Computed values

Zr₅SiN₈ (#216) | DFT (PBEsol) (remark: doubtful) | mean electronic relative permittivity 11.69 | long-wavelength refractive index (mean over directions) 3.419
SiO₂ (#181), biaxially strained by +1.6% in the (0001) plane | DFT (PBEsol) | lattice constant a 5.167 Å | lattice constant c 5.458 Å | density 2.372 g/cm³ | mean distance to the nearest neighbour 1.621 Å | shortest distance from Si to its first shell of neighbours 1.621 Å | longest distance from Si to its first shell of neighbours 1.621 Å [experimental value: unstrained SiO2 (high quartz (hexagonal), P6222): a = 5.01, c = 5.47 Å (high-temperature form); unstrained SiO2 (β-quartz, P6222): density = 2.53 g/cm³]
MoTa₄C₅ (#166) | SevenNet-l3i5 (machine-learned potential) | volume 11 Å³/atom
Ni₂GeSi (#4), (001)-plane biaxial strain: -2.4%, cell clamped out of plane | DFT (PBE) | density of states within about 0.2 eV of the Fermi level 0.345 states/eV per atom
CoMg₂Ge₂O₇ (#113) | DFT (r2SCAN) | largest spin moment on one atom 2.650 μB
Ca₂Mg₄SbBi₃ (#156) | hybrid DFT (HSE06) | computed band gap 1.2 eV
Cd2SSe (P3m1), +0.8% biaxial strain in the (10-10) plane | DFT (PBE) | volume 28 Å³/atom
W₂GeSi₃ (#38) | DFT (LDA) (remark: doubtful) | density of states within about 0.2 eV of the Fermi level 0.120 states/eV per atom
B2 AlPd (#221), biaxially strained by -1% in the (110) plane | DFT (PBE) | density of states within about 0.2 eV of the Fermi level 0.319 states/eV per atom | mean Fermi velocity 10.39 10⁵ m/s | energy relative to the unstrained cell 2.356 meV/atom | mean in-plane stress, positive in tension -2.687 GPa
Co₆HfGe₆ (#191), uniaxially strained by -1% along [112̄0] | DFT (PBEsol) | computed band gap 0.0 eV
B2 ZrRu | DFT (r2SCAN) | volume 17 Å³/atom [experimental value: volume = 17.21 Å³/atom (diffraction)]
Sn3SiC4 (Amm2), Imm2 order | MACE-MPA-0 (machine-learned potential) | formation energy 0.5 eV/atom
CoFe₂Mn (#47), uniaxially strained by -1.5% along [100] | WC | density of states within about 0.2 eV of the Fermi level 0.936 states/eV per atom | mean Fermi velocity 2.619 10⁵ m/s | spin polarisation near the Fermi level 55.67 % | largest spin moment on one atom 2.513 μB
SnSiO4 (P21), +1% biaxial strain in the (010) plane, other dimensions held | DFT (PBEsol) | computed band gap 2.4 eV
Gd2AuSb4 (P-4m2) | SevenNet-0 (machine-learned potential) | lowest optical phonon at the zone centre (negative if imaginary) 28.39 cm⁻¹
CdZn₃S₃Se (#38) | DFT (LDA) | elastic Debye temperature 296.8 K